Computed values

crystal; symmetry; case; lab value; functional; remark; calculated bandgap [eV]
ordered Hg0.25Zn0.75S; P3m1; (11-20) facet, d_slab = 3.9 Å; -; HISS; -; 3.8
SrMgGe; Pnma; -; -; GW (G0W0 from r²SCAN); -; 0.4
HfZrAuAg; P4mm; -; -; DFT-HSE06; -; 0.0
V2NiSi2; C2/m; (001) facet, d_slab = 15.2 Å; -; HSE03; -; 0.0
Fe2Pt2Ni5; -; (100)-oriented slab, about 12 Å thick, orientation given in the ordered crystal's axes, with palladium in place of the outermost nickel; -; DFT-PBEsol; -; 0.0
BiSF; P3m1; sheet, 2 layers; -; HSE12; -; 2.0
Ta3In; P4/mmm; -; -; DFT-r2SCAN; -; 0.0
Ir4Al3Sn3; P2/m; -; -; DFT (LDA); -; 0.0
Pt3Pd2; I4/mmm; (110) facet, d_slab = 3.9 Å; -; N12; -; 0.0
Ti5Co6Ni; Immm; (001) facet, d_slab = 11.8 Å; -; DFT-HSE06; -; 0.0
RhIr2Te6; C2/m; (110) surface, 7.9 Å film; -; r²SCAN+D3(BJ); -; 0.0
Cs2ThCl6; Fm-3m; -; -; HSEsol; -; 6.5
TiCl2; R3m; freestanding sheet, thickness 1 layer; -; DFT (LDA); -; 0.9
Nb3Mo2Ru; -; (010)-oriented slab, t_film ≈ 14 Å, surface ∥ parent {110}_cubic; -; DFT-r2SCAN; -; 0.0
PdN2O6; P2_1/c; freestanding sheet, thickness 1 layer; -; v2-sregTM; -; 1.8
Fe5Ni6Cu; Cmmm; (010) facet, d_slab = 5.3 Å; -; DFT-r2SCAN; -; 0.0
corundum-type V2O3; R-3c; (11-20) facet, d_slab = 4.8 Å; bulk V2O3 (C2/c): band gap 0.6 eV (at an unstated temperature); HISS; doubtful; 1.4
Pb2CGe; R3m; (11-20) facet, d_slab = 4.0 Å; -; DFT-r2SCAN; -; 0.6
TaSeTe; P3m1; sheet, 1 layer; -; r²SCAN+SOC; -; 0.0
In2GaP2As; Cm; (010) facet, d_slab = 4.1 Å; -; DFT-HSE06; -; 2.4
AgRa2ReS6; Fm-3m; -; -; DFT-HSE06; -; 0.0
TlHgCl3; Pnma; (100) facet, d_slab = 9.1 Å; bulk TlHgCl3 (Pnma): band gap 2.74 eV (single crystal, 292 K, optical absorption edge); DFT (LDA); -; 2.7
orthorhombic AgInS2; -; -; band gap 1.98 eV (300 K, polarized electroreflectance); WC; -; 0.5
Ca8Rh; Fm-3m; (111) facet, d_slab = 12.7 Å; -; DFT-HSE06; -; 0.0
MgY3Pd2CuAl2; Amm2; (010) facet, d_slab = 6.2 Å; -; DFT-HSE06; -; 0.0
Sc5AsSe5; C2/m; -; -; DFT-HSE06; -; 0.0
SrLa5Ag6; Cmmm; (100) surface, 8.0 Å film; -; HSE12s; -; 0.0
Ta4CoP; P4/mcc; (101) facet, d_slab = 3.8 Å; -; DFT-r2SCAN; -; 0.0
SiGe4C3; I-42m; -; -; DFT-HSE06; -; 1.1
Pd8AgZn2; C2/m; (100) surface, 13.1 Å film; -; DFT-HSE06; -; 0.0
Ti2PtSe6; P-31m; -; -; DFT-HSE06; -; 0.7
Bi3SbTe2; C2/c; -; -; DFT-r2SCAN; doubtful: it relaxed to a cell whose proportions differ from the given one's by over 8%; 0.0